{"compound": "Cu2GaFeO4", "space_group": "P-6m2, no. 187", "system": "shear strain of +0.75% between the [1-100] and [0001] directions", "method": "r2SCAN", "largest atomic spin magnetic moment [μB]": 4.030, "ΔE vs. the undeformed cell [meV per atom]": 0.061, "σ_shear [GPa]": 0.202}
{"compound": "C12H10CuN12", "space_group": "P-1, no. 2", "system": "+1.5% equibiaxial strain in (001)", "method": "rVV10", "largest atomic spin magnetic moment [μB]": 0.616, "ΔE vs. the undeformed cell [meV per atom]": 0.334, "half-trace of the in-plane stress tensor (compression negative) [GPa]": 0.316}
{"compound": "cubic perovskite AgNiF3", "space_group": "Pm-3m, no. 221", "method": "LDA", "remark": "doubtful: the run may have ended in a false, metastable or unconverged electronic or spin state", "largest atomic spin magnetic moment [μB]": 0.000}
{"compound": "TmAuGe", "space_group": "P63mc, no. 186", "method": "HSE06", "largest atomic spin magnetic moment [μB]": 1.985}
{"compound": "Ca3NiMnO6", "space_group": "R-3c, no. 167", "system": "-1.2% equibiaxial strain in (11-20)", "method": "PBEsol+U", "remark": "not the ground state", "largest atomic spin magnetic moment [μB]": 3.020, "experiment": "unstrained Ca3NiMnO6 (R-3c): ordered moment 2.2 μB (for Mn, neutron powder diffraction)"}
{"compound": "Fe2Pt", "space_group": "Fd-3m, no. 227", "system": "parallel spin configuration", "method": "HSE06", "largest atomic spin magnetic moment [μB]": 2.954}
{"compound": "C14H20CuF12N2O2", "space_group": "P2/c, no. 13", "method": "HSE06+D3(BJ)", "largest atomic spin magnetic moment [μB]": 0.671}
{"compound": "Li5IrO4", "space_group": "C2/m, no. 12", "method": "r2SCAN", "remark": "doubtful: two programs disagree under PBEsol", "largest atomic spin magnetic moment [μB]": 1.392}
{"compound": "MnSbS2Br", "space_group": "C2/m, no. 12", "system": "-2% equibiaxial strain in (001)", "method": "PBEsol", "largest atomic spin magnetic moment [μB]": 4.305, "ΔE vs. the undeformed cell [meV per atom]": 5.598, "half-trace of the in-plane stress tensor (compression negative) [GPa]": -2.037}
{"compound": "FePt6Au", "space_group": "P4/mmm, no. 123", "method": "LDA", "largest atomic spin magnetic moment [μB]": 2.994, "orbital moment of the most magnetic element [μB]": 0.068}
{"compound": "CeIr3B", "space_group": "Pm-3m, no. 221", "system": "-2.4% biaxial strain in (001), no Poisson relaxation", "method": "PBEsol", "largest atomic spin magnetic moment [μB]": 0.095, "ΔE vs. the undeformed cell [meV per atom]": 32.81, "half-trace of the in-plane stress tensor (compression negative) [GPa]": -15.36}
{"compound": "ScTiCu4Ga2", "space_group": "P4/mmm", "method": "LDA (VWN)", "remark": "doubtful: the smearing may have much effect on the result", "largest atomic spin magnetic moment [μB]": 0.000}
{"compound": "Cs2KTbCl6", "space_group": "P4/mmm, no. 123", "system": "ordered P4/mmm structure with 67% unlike-atom pairs", "method": "PBEsol", "largest atomic spin magnetic moment [μB]": 5.844}
{"compound": "Cr2TiNbN4", "space_group": "P2/m", "system": "spins 120° spiral", "method": "HSE06", "largest atomic spin magnetic moment [μB]": 2.573}
{"compound": "PrSCl", "space_group": "P4/nmm, no. 129", "system": "shear strain of +2.4% between the [110] and [001] directions", "method": "PBEsol", "largest atomic spin magnetic moment [μB]": 1.923, "σ_shear [GPa]": 0.829}
{"compound": "Li2MnTeO6", "space_group": "R3", "system": "spins parallel", "method": "GAM", "largest atomic spin magnetic moment [μB]": 2.995}
{"compound": "Ba2FeNbO6 (barium iron niobate)", "space_group": "P4/mmm, no. 123", "system": "ordered P4/mmm structure with 67% unlike-atom pairs", "method": "HSE06", "largest atomic spin magnetic moment [μB]": 4.237}
{"compound": "Sr2Ag2NiO2Se2", "space_group": "I4/mmm", "method": "HSE06", "largest atomic spin magnetic moment [μB]": 1.727}
{"compound": "Co2Pt2NiAl5", "space_group": "Amm2, no. 38", "system": "[010] axis strained by +2.4%, remaining dimensions unchanged", "method": "r2SCAN", "remark": "doubtful", "largest atomic spin magnetic moment [μB]": 1.058}
{"compound": "Ca2Ti2As2OCl2", "space_group": "I4/mmm", "system": "+1.5% biaxial strain in the (001) plane", "method": "HSEsol", "largest atomic spin magnetic moment [μB]": 0.827}
{"compound": "RuAlO4", "space_group": "P21/c, no. 14", "method": "HSE06", "remark": "doubtful: a missing or small moment may come from starting with too little spin, or none", "largest atomic spin magnetic moment [μB]": 0.733}
{"compound": "CrV2MoO6", "space_group": "R3, no. 146", "system": "-0.8% equibiaxial strain in (0001)", "method": "HSE06", "remark": "doubtful", "largest atomic spin magnetic moment [μB]": 2.648}
{"compound": "FeNiTi2O6", "space_group": "R3", "method": "LDA+U", "largest atomic spin magnetic moment [μB]": 3.607}
{"compound": "CuS2C2O6F6", "space_group": "P-1", "method": "LDA", "largest atomic spin magnetic moment [μB]": 0.000}
{"compound": "trirutile Ta2VO6", "system": "+3% equibiaxial strain in (001)", "method": "LDA", "remark": "not the ground state", "largest atomic spin magnetic moment [μB]": 2.358}
{"compound": "CuZrF6 (copper(II) hexafluorozirconate)", "space_group": "P-1, no. 2", "method": "PBEsol", "largest atomic spin magnetic moment [μB]": 0.762}
{"compound": "Hf4Fe4Cu2Rh2AlIn3", "space_group": "Fmm2, no. 42", "system": "+1% biaxial strain in (001), no Poisson relaxation", "method": "HSE06", "remark": "doubtful", "largest atomic spin magnetic moment [μB]": 2.784}
{"compound": "corundum-type vanadium(III) oxide", "system": "shear strain of +3.38% between the [0001] and [11-20] directions", "method": "HSE06", "largest atomic spin magnetic moment [μB]": 1.896, "experiment": "unstrained V2O3 (R-3c): ordered moment 1.2 μB (for V)"}
{"compound": "Mn2CuF6", "space_group": "P42/mnm, no. 136", "method": "r2SCAN", "largest atomic spin magnetic moment [μB]": 4.560}
{"compound": "NpBr4 (neptunium tetrabromide)", "space_group": "I41/amd, no. 141", "system": "+2.25% equibiaxial strain in (100)", "method": "HSE06", "largest atomic spin magnetic moment [μB]": 3.191}
{"compound": "MnB2GeO6", "space_group": "R-3, no. 148", "system": "AFM, alternating (10-10) planes", "method": "HISS", "largest atomic spin magnetic moment [μB]": 4.533, "energy difference ΔE with respect to the ferromagnetically initialised state [meV per Mn atom]": -0.82}
{"compound": "Cr2AuSe4", "space_group": "Fd-3m, no. 227", "system": "parallel spin configuration", "method": "r2SCAN+SOC", "largest atomic spin magnetic moment [μB]": 3.062, "maximum absolute m_orb over all atomic sites [μB]": 0.029}